Calculated properties

Crystal & Symmetry & System & Functional & Remark & Result & lab value \\
\hline
Li2PbMnCl6 (lithium lead manganese chloride) & No. 2 & ++− spin pattern & DFT-LDA & - & maximum atom-resolved spin moment 4.329 μB; energy relative to the ferromagnetically initialized state -5.984 meV per Mn atom & - \\
SrAg2IrF8 (strontium silver iridium fluoride) & No. 10 & - & GGA-PBEsol & - & ΔHf -1.88 eV atom⁻¹ & - \\
CsLiCdF6 (cesium lithium cadmium fluoride) & No. 163 & - & PET-MAD-S 1.6 (machine-learned potential) & - & mean atomic volume 18.2 Å3/atom & - \\
intermetallic MgHf2Ni4Al & No. 162 & - & PET-OMat-S (machine-learned potential) & - & mean atomic volume 14.8 Å3/atom & - \\
Ag2YGaGeO6 & No. 5 & - & MACE-MPA-0 (machine-learned potential) & - & bulk modulus B 90 GPa & - \\
β-TeO2 & Pbca & +0.8% uniaxial strain along [001] & DD-r²SCANH & - & calculated Eg^dir 4.114 eV & unstrained TeO2 (Pbca): optical gap = 3.7 eV (optical absorption) \\
Hf3TiSe8 (hafnium titanium selenide) & No. 166 & cell parameters taken from Hf3ZrSe8 & r²SCAN+D3(BJ) & - & onset of the high-absorption region (α ≥ 10/μm) 1.524 eV; R(589 nm) 45.18 %; n at 589 nm 3.511; optical constant k at λ = 589 nm 2.295; n at 193 nm 1.933; optical constant k at λ = 193 nm 1.597 & - \\
intermetallic UCoGa5 & No. 123 & - & DFT-LDA & - & ΔHf -0.33 eV atom⁻¹ & - \\
Hf4FeCuP2 (hafnium iron copper phosphide) & No. 6 & - & r2SCAN meta-GGA & - & lattice parameter along the a axis 5.168 angstrom; cell length b 3.570 angstrom; c lattice constant 7.439 angstrom; ρ 11.46 g/cc; ⟨dNN⟩ 2.468 angstrom; β (conventional cell) 109.1 degrees & - \\
TiCoSi (titanium cobalt silicide) & No. 62 & biaxially strained by -2.4% in the (001) plane & r2SCAN meta-GGA & - & lattice parameter along the a axis 5.953 angstrom; cell length b 3.604 angstrom; c lattice constant 6.960 angstrom; ρ 6.000 g/cc; ⟨dNN⟩ 2.353 angstrom; shortest Co–neighbor distance in the first coordination shell 2.249 angstrom & TiCoSi (Pnma): a = 6.1 Å (powder, Guinier X-ray diffraction, on the paper's own axes) \\
rock-salt TiC & No. 225 & - & HSE06 hybrid DFT & doubtful: it includes the strain energy of another functional's geometry & ΔHf -1.02 eV atom⁻¹ & formation enthalpy = -184.1 kJ/mol (298.15 K, oxygen bomb calorimetry) \\
intermetallic TaNb5W4Co2 & No. 107 & - & r2SCAN meta-GGA & doubtful: a missing or small moment may come from starting with too little spin, or none & ρ 12.96 g/cc; ⟨dNN⟩ 2.734 angstrom; lattice parameter along the a axis 4.520 angstrom; c lattice constant 18.80 angstrom; avg. NN distance at the Co site (8 neighbors) 2.703 angstrom & - \\
CTe2 & No. 136 & - & rVV10 & - & ΔHf 1.11 eV atom⁻¹ & - \\
Mg2PbZnS4 & P3m1 & on the lattice of Mg2HgZnS4 & GGA-PBEsol & - & calculated energy band gap 1.36 eV & - \\
ZrIr8 & I4/mmm & - & GFN1-xTB (tight binding) & - & mean atomic volume 16.6 Å3/atom & - \\
LaLuO3 & R-3c & - & WC & - & electron effective mass m* 0.59 m_e & - \\
InAlO3 (indium aluminum oxide) & No. 161 & - & r2SCAN meta-GGA & - & ρ 6.193 g/cc; ⟨dNN⟩ 1.930 angstrom; lattice parameter along the a axis 5.145 angstrom; c lattice constant 13.32 angstrom; avg. NN distance at the In site (6 neighbors) 2.195 angstrom & - \\
CdZnO2 (cadmium zinc oxide) & No. 156 & -0.5% uniaxial strain parallel to [1-100] & r2SCAN meta-GGA & - & mean atomic volume 14.0 Å3/atom & - \\
Ca2AuO2Cl & R-3m & +2% biaxial strain in the (0001) plane & HSE06 hybrid DFT & - & lattice strain perpendicular to the (0001) planes -1.228 % & - \\
Cs3NaTe4 & Immm & +1.6% uniaxial strain along [001] & B1WC & - & calculated energy band gap 1.19 eV & - \\
Al & Fm-3m & - & PET-OMat-S (machine-learned potential) & - & Voigt–Reuss–Hill shear modulus 26.90 GPa; aggregate Young's modulus Y (VRH) 72.19 GPa; elastic tensor component C11 104.8 GPa; elastic tensor component C12 61.78 GPa; elastic tensor component C44 31.21 GPa; ν (Hill average) 0.342 & shear modulus = 25 GPa (approximate), Young's modulus = 70 GPa (thin rod), C11 = 108.2 GPa (fcc, single crystal, 298 K), C12 = 61 GPa (face-centred cubic, literature experiment), C44 = 28.2 GPa (300 K), Poisson's ratio = 0.33 (cast) \\
U2Co3Si (uranium cobalt silicide) & No. 194 & biaxially strained by +3.6% in the (0001) plane & r2SCAN meta-GGA & - & total magnetic moment per atom 0.45 μB per atom & - \\
Rb2Li2HfTe4 (rubidium lithium hafnium telluride) & No. 12 & - & r2SCAN meta-GGA & doubtful & directional harmonic mean hole mass ⟨1/mh*⟩⁻¹ 0.431 m_e & - \\
intermetallic TiRuRhTl & No. 216 & cell parameters taken from TiRuRhAl & WC & - & calculated energy band gap 0.00 eV & - \\
SiSn & No. 119 & - & DFT-LDA & - & mean atomic volume 20.6 Å3/atom & - \\
Cd3Zn2Te5 (cadmium zinc telluride) & No. 8 & - & GGA-PBEsol & - & ΔHf -0.38 eV atom⁻¹ & - \\
Al3B5N5As3 & P3m1 & - & GGA-PBEsol & - & calculated energy band gap 0.00 eV & - \\
B6P3AsSb2 & No. 156 & - & HSE06 hybrid DFT & - & calculated energy band gap 0.82 eV & - \\
CsPrCdSe3 & Cmcm & -3% biaxial strain in the (001) plane, other dimensions held & GGA-PBEsol & - & total magnetic moment per atom 0.33 μB per atom & - \\
Mn2Ge & P63/mmc & - & WC & - & total magnetic moment per atom 1.31 μB per atom & - \\
Sr2SnCl8 & C2/m & - & r2SCAN meta-GGA & - & ΔHf -2.01 eV atom⁻¹ & - \\
NdSiO & No. 12 & - & HSE06 hybrid DFT & not the ground state & maximum atom-resolved spin moment 2.815 μB & - \\